Calculated properties

Task: estimate the r2SCAN+rVV10 result for NaNi₂O₄ (R3̄m, rhombohedral).
Answer: largest atomic moment 1.60 μB, magnetisation 0.00 T and lead of parallel spins over the best other order -8 meV per magnetic atom

Q: What does r2SCAN+U+rVV10 give for KNiCl₃ (Pm3̄m, cubic)?
A: The largest atomic moment is 1.63 μB, the magnetisation is 0.00 T and the lead of parallel spins over the best other order is -149 meV per magnetic atom.

Task: estimate the r2SCAN meta-GGA result for MnTeO₃ (Pnma, orthorhombic).
Answer: largest atomic moment 4.19 μB, magnetisation 0.00 T and lead of parallel spins over the best other order -33 meV per magnetic atom

Q: What does r2SCAN+U give for Lu₄Fe₃O₁₂ (P1, triclinic) (remark: the magnetic order is undecided)?
A: The largest atomic moment is 4.02 μB, the magnetisation is 0.11 T and the lead of parallel spins over the best other order is -6 meV per magnetic atom.

Task: estimate the r2SCAN meta-GGA result for TiBe3 (R-3m).
Answer: largest atomic moment 0.76 μB, magnetisation 0.26 T, size of the spin polarisation at Fermi level 19 % and lead of parallel spins over the best other order 33 meV per magnetic atom

Q: What does r2SCAN+rVV10 give for Ba₂Mn₂Sb₂O (P6₃/mmc, hexagonal)?
A: The largest atomic moment is 3.67 μB, the magnetisation is 0.00 T and the lead of parallel spins over the best other order is -106 meV per magnetic atom.

Task: estimate the DFT (PBEsol) result for Na₃Fe₂S₄ (Cmmm, orthorhombic).
Answer: largest atomic moment 2.73 μB, magnetisation 0.00 T, size of the spin polarisation at Fermi level 0.0 % and lead of parallel spins over the best other order -200 meV per magnetic atom

Q: What does r2SCAN+U give for maricite NaMnPO4 (Pnma)?
A: The largest atomic moment is 4.19 μB, the magnetisation is 0.00 T and the lead of parallel spins over the best other order is -5 meV per magnetic atom.

In experiments on Mn2VAl (Fm-3m), the ordered moment is 1.5 μB (for Mn, give or take 0.3, by neutron diffraction) and the saturation moment per atom is 0.475 μB (4.2 K, magnetisation).
Q: What does DFT (PBEsol) give for Heusler Mn₂VAl (Fm3̄m, cubic)?
A: The largest atomic moment is 1.29 μB, the magnetisation is 0.49 T and the size of the spin polarisation at Fermi level is 92 %.

Task: estimate the r2SCAN+U result for CrTiF₆ (I4/mmm, tetragonal).
Answer: largest atomic moment 3.11 μB, magnetisation 0.00 T and lead of parallel spins over the best other order -1 meV per magnetic atom

Task: estimate the r2SCAN+U result for β-NiUO₄.
Answer: largest atomic moment 1.69 μB, magnetisation 0.00 T and lead of parallel spins over the best other order -3 meV per magnetic atom

Task: estimate the r2SCAN+rVV10 result for TcBr₄ (P2/c, monoclinic).
Answer: largest atomic moment 1.98 μB, magnetisation 0.00 T and lead of parallel spins over the best other order -22 meV per magnetic atom

Task: estimate the r2SCAN meta-GGA result for FeAsSe (P2₁2₁2₁, orthorhombic).
Answer: largest atomic moment 1.06 μB, magnetisation 0.00 T, size of the spin polarisation at Fermi level 0.0 % and lead of parallel spins over the best other order -19 meV per magnetic atom

Task: estimate the r2SCAN meta-GGA result for Co5Ni3 (P4/mmm).
Answer: largest atomic moment 2.00 μB, magnetisation 1.55 T, size of the spin polarisation at Fermi level 68 % and lead of parallel spins over the best other order 142 meV per magnetic atom

Q: What does r2SCAN+U give for K3Ni2F8 (Cmmm)?
A: The largest atomic moment is 1.72 μB, the magnetisation is 0.00 T and the lead of parallel spins over the best other order is -48 meV per magnetic atom.

Q: What does r2SCAN meta-GGA give for CuPt3O6 (Cmmm)?
A: The largest atomic moment is 0.58 μB, the magnetisation is 0.09 T and the size of the spin polarisation at Fermi level is 45 %.

Q: What does r2SCAN+U give for FeAl3O6 (R32)?
A: The largest atomic moment is 3.89 μB, the magnetisation is 0.00 T and the lead of parallel spins over the best other order is -127.6 meV per magnetic atom.

Task: estimate the r2SCAN meta-GGA result for TiCrAs (Pnma, orthorhombic).
Answer: largest atomic moment 2.64 μB, magnetisation 0.00 T, size of the spin polarisation at Fermi level 0.0 % and lead of parallel spins over the best other order -227 meV per magnetic atom

Task: estimate the r2SCAN+rVV10 result for Co₂HfSi (P6₃/mmc, hexagonal).
Answer: largest atomic moment 0.74 μB, magnetisation 0.00 T and size of the spin polarisation at Fermi level 0.0 %

Q: What does r2SCAN meta-GGA give for MnOF (I4₁/a, tetragonal)?
A: The largest atomic moment is 3.17 μB, the magnetisation is 0.00 T and the lead of parallel spins over the best other order is -56 meV per magnetic atom.

Task: estimate the r2SCAN+U result for CaVSiO₄ (Imma, orthorhombic).
Answer: largest atomic moment 2.17 μB, magnetisation 0.00 T and lead of parallel spins over the best other order -159 meV per magnetic atom

Task: estimate the r2SCAN meta-GGA result for KYb(CO₃)₂ (R3̄, rhombohedral) (remark: the magnetic order is undecided).
Answer: largest atomic moment 0.93 μB, magnetisation 0.08 T and lead of parallel spins over the best other order 0.0 meV per magnetic atom

Q: What does r2SCAN+U give for Na₂MnCl₆ (R3, rhombohedral)?
A: The largest atomic moment is 3.19 μB, the magnetisation is 0.16 T and the lead of parallel spins over the best other order is 1.1 meV per magnetic atom.

Q: What does r2SCAN meta-GGA give for Ti₃FeCo₂ (P3̄m1, trigonal)?
A: The largest atomic moment is 1.46 μB, the magnetisation is 0.27 T, the size of the spin polarisation at Fermi level is 63 % and the lead of parallel spins over the best other order is 70 meV per magnetic atom.